We ran DFT-PBEsol on Zr2TiC3 (#164) and found that its density of states N(E) averaged over approximately EF ± 0.2 eV is 0.155 states/eV per atom.

We ran LAK on Ta3As5 (Pmmm) and found that its density of states N(E) averaged over approximately EF ± 0.2 eV is 0.511 states/eV per atom.

When zincblende mercury selenide (#216) is calculated with PBE0, the computed band-gap energy is 0.68 eV. In experiments on it, the band gap is 0.0 eV (zero-gap material).

When GdScO3 (Pnma) is calculated with DFT-PBE, the cell volume per atom is 12.8 Å3/atom. Experiment gives it a volume of 12.47 Å³/atom (diffraction).

When Al2PAs (Pmn21) is calculated with DFT-r2SCAN, the calculated density is 3.068 g/cm3, the average distance from each atom to its closest neighbor is 2.390 Å, the unit-cell edge length a is 3.941 Å, the b-axis lattice constant is 7.887 Å, the lattice parameter c is 5.567 Å and the average Al-site bond length (4 nearest neighbors) is 2.414 Å.

When HgPBr (Cm) (+1.5% biaxial strain in the (001) plane) is calculated with PBEsol+D3(BJ), the density of states N(E) averaged over approximately EF ± 0.2 eV is 0.110 states/eV per atom.

When Zn2SnSiO6 (R3) is calculated with rigid-ion Morse (force field), the elastic stiffness c44 is 41.55 GPa and the Poisson's ratio νH in the Hill approximation is 0.313.

When Cu2Al2SbPCl2 (#5) ((100) plane strained biaxially by +1.6%, remaining dimensions unchanged) is calculated with DFT-HSE06, the computed Eg^dir is 2.320 eV.

When HfSeS (#156) is calculated with r²SCAN+D3(BJ), the average electron effective mass is 0.58 m_0.

When SnCN2 (#166) is calculated with optB88-vdW (remark: without LO-TO splitting), the highest phonon wavenumber at q = 0 (without LO–TO splitting) is 1830 cm-1.

We ran DFT-r2SCAN on LaYAl2O6 (P4/mmm) and found that its cell volume per atom is 10.4 Å3/atom.

When BaMgVO4 (I4mm) is calculated with CHGNet 0.3.0 (machine-learned potential), the lowest q = 0 optical phonon frequency ν_opt (minus sign if imaginary) is 61.38 cm-1.

We ran DFT-PBEsol on Y2Al3BN6 (#8) and found that its average electron effective mass is 0.49 m_0.

When In2GeSiO7 (#8) (+0.75% (100) biaxial strain) is calculated with HSE06@PBE, the computed band-gap energy is 3.89 eV.

When CuPt-ordered GaP0.5As0.5 (#160) is calculated with B3LYP, the computed band-gap energy is 2.15 eV. When GaP0.5As0.5 (alloy, F-43m) is measured, the band gap is 2.0 eV (300 K).

We ran HSEsol on ordered GaTe0.5Se0.5 (#160) and found that its computed Eg^dir is 0.860 eV. In experiments on GaTe0.5Se0.5 (alloy, monoclinic, C2/m), the band gap is 1.8 eV (nanostructure, photoluminescence).

We ran DFT-PBE on PbZnS2 (#166) and found that its E_form is -0.46 eV per atom.

We ran vdW-DF-cx on TiBiRu2O6 (R3) and found that its net spin moment is 0.10 μB per atom.

We ran PET-OMAD-S (machine-learned potential) on Nb2CN (#123) (-0.5% (001) biaxial strain) and found that its cell volume per atom is 10.7 Å3/atom.

When matlockite PbFCl (+3% (001) biaxial strain) is calculated with GLLB-SC, the computed band-gap energy is 6.13 eV. In experiments on unstrained PbFCl (P4/nmm), the optical gap is 4.59 eV (single crystal, transmission edge).

When Ti3Mo3C2N4 (#164) (+2.4% shear, axes [11-20] and [1-100]) is calculated with DFT-r2SCAN, the average distance from each atom to its closest neighbor is 2.155 Å, the minimum first-shell distance around N is 2.160 Å and the longest N–neighbour distance in the first coordination sphere is 2.206 Å.

We ran PBE+D3 on AlBNP (#187) and found that its lowest q = 0 optical phonon frequency ν_opt (minus sign if imaginary) is 50.13 cm-1.

We ran DFT-PBEsol on TiSiC2 (P3m1) (+1.5% biaxial strain in the (0001) plane) and found that its cell volume per atom is 11.8 Å3/atom.

When LiZnAsO4 (#82) is calculated with DFT-PBE, the cell volume per atom is 13.5 Å3/atom.

When thortveitite-type indium germanate (#12) is calculated with rSCAN, the average electron effective mass is 0.25 m_0.

We ran PBE+D3 on wurtzite magnesium oxide and found that its average ε∞ is 3.008, its long-wavelength index of refraction (isotropic average) is 1.734 and its birefringence (ne − no) is 0.032. In the lab, MgO (Fm-3m) shows a refractive index of 1.7 (at 2200 nm, 298 K). In the lab, MgO (rocksalt, Fm-3m) shows an electronic permittivity of 2.94.

When FeCr2BiO8 (#164) is calculated with PBE+U, the net spin moment is 0.42 μB per atom.

When Sn2Ge3Se2Te3 (Cm) (+1.5% biaxial strain in the (001) plane) is calculated with DFT-PBEsol, the longest Sn–neighbour distance in the first coordination sphere is 3.238 Å and the lattice strain perpendicular to the (001) planes is -0.629 %.

When a nanosheet of rhenium ditelluride (fixed WTe2 cell) is calculated with revPBE, the work function φ is 3.59 eV.

When ordered Cd0.5Zn0.5S (#186) is calculated with DFT-PBEsol, the average electron effective mass is 0.14 m_0.

When diphosphorus triselenide (#14) is calculated with PBE+D3 (remark: doubtful), the direction-averaged hole mass mh (harmonic mean) is 1.774 m_0.

We ran DFT-PBEsol on Sr3AsSb (#221) (at 1 GPa) and found that its cell volume per atom is 37.0 Å3/atom.